First-principles data

When unstrained PbS (Fm-3m) is measured, the volume is 26.15 Å³/atom (diffraction). When PbS in Amm2 (+1.5% (001) biaxial strain) is calculated with PBEsol, the volume is 29.3 Å³ per atom. We ran r2SCAN on MnAu₅Sb in P4/mmm and found that its density of states within about 0.2 eV of the Fermi level is 0.380 states/eV per atom, its spin polarisation near the Fermi level is -11.77 %, its shear modulus (Hill average) is 22.72 GPa, its Young's modulus (Hill average) is 63.76 GPa, its elastic constant C11 is 128.5 GPa and its elastic constant C12 is 97.94 GPa.